| Formula | Symmetry | Case | experimental value | Method | Result |
|---|---|---|---|---|---|
| rhombohedral MoSTe | R3m, no. 160 | +2.4% biaxial strain in (0001), no Poisson relaxation | - | GW (G0W0@PBEsol) | calculated band gap Eg 0.6 eV |
| monoclinic SiSn | P2/c, no. 13 | - | - | PBE | mean density of states in a window of roughly ±0.2 eV centred on EF 0.451 states/eV per atom; mean Fermi speed 9.320 10⁵ m/s |
| orthorhombic manganese dioxide | Pnnm, no. 58 | - | MnO2 (P42/mnm): volume 9.25 Å³/atom (diffraction) | PBEsol | V/N 9 A^3/atom |
| MoSi2-type AlAu2 | I4/mmm, no. 139 | cell parameters taken from MnAu2 | - | PBEsol | nearest-neighbor distance averaged over all atoms 2.722 angstrom; average of the 10 shortest interatomic distances from the Al site 2.768 angstrom |
| tetragonal bismuth tantalate | I41/amd, no. 141 | - | - | MACE-MPA-0 (machine-learned potential) | relative total energy (Cmmm phase taken as zero) 22.51 meV atom⁻¹ |
| monoclinic CoPtNi2Si4 | Pm, no. 6 | +2% biaxial strain in (010), no Poisson relaxation | - | PBE | mean density of states in a window of roughly ±0.4 eV centred on EF 0.316 states/eV per atom; elastic strain energy 11.37 meV atom⁻¹; mean in-plane stress (negative in compression) 6.934 GPa |
| anatase-type ZrO2 | I41/amd | -1.5% uniaxial strain along [001] | unstrained ZrO2 (baddeleyite, P21/c): size of the birefringence 0.07 (greatest minus least index); unstrained ZrO2 (phase not stated): electronic permittivity 4.8 (refractive index squared), refractive index 2.2 (average index) | PBEsol | softest optical mode frequency at q = 0 (negative if unstable) 132.2 cm-1; mean electronic dielectric constant ε∞ 4.484; mean long-wavelength refractive index 2.118; ne − no -0.047 |
| orthorhombic BaSrHfTiO6 | Pmmm, no. 47 | -1% uniaxial deformation along [001] | - | AM05+U | elastic strain energy 1.199 meV atom⁻¹; uniaxial tensile stress (negative in compression) -2.724 GPa |